HSE03 run on scandium indium gallium oxide (Sc2InGaO6) (R3) finished: calculated band gap = 4.69 eV
HSE06@PBE run on Si3 Sn1 (P-4m2), (001) plane strained biaxially by +1.6%, remaining dimensions unchanged finished: calculated band gap = 0.91 eV
rev-vdW-DF2 run on CoV2Se4 (C2/m) finished: calculated band gap = 0.00 eV
LDA run on NiAs-type MoN, uniaxial strain ∥ [1-100]: +3% finished: calculated band gap = 0.00 eV [measured: unstrained MoN (phase not stated): band gap = 0 eV (a metal, no gap)]
HSE06@PBE run on Ba3CaBr8 (Pm-3m) finished: calculated band gap = 4.93 eV
r2SCAN run on K1 Nb1 O6 Sr1 Zr1 (P4/nmm), (001) plane strained biaxially by +2.25%, remaining dimensions unchanged finished: calculated band gap = 1.35 eV
HSE03 run on titanium hafnium oxide (TiHfO4) (F-43m) finished: calculated band gap = 5.54 eV [measured: TiHfO4 (orthorhombic, Pbcn): optical gap = 3.42 eV (nanostructure, nanocrystalline sputtered film, allowed indirect transition, optical transmission)]
r2SCAN run on strontium chromium arsenide (SrCr2As2) (I4/mmm), uniaxial strain ∥ [001]: +1.2% (remark: doubtful: it relaxed to a cell whose proportions differ from the given one's by over 8%) finished: calculated band gap = 0.00 eV [measured: unstrained SrCr2As2 (I4/mmm): band gap = 0 eV (metallic, no gap)]